## MoS2 (space group P-6m2)
PET-OMat-S+D3(BJ) (machine-learned potential) results
volume: 17.9 Å³ per atom
observed: MoS2 (R3m): volume 17.73 Å³/atom (diffraction)

## Al2BaO6Zr (space group R32, #155)
PBEsol results
volume: 10.7 Å³ per atom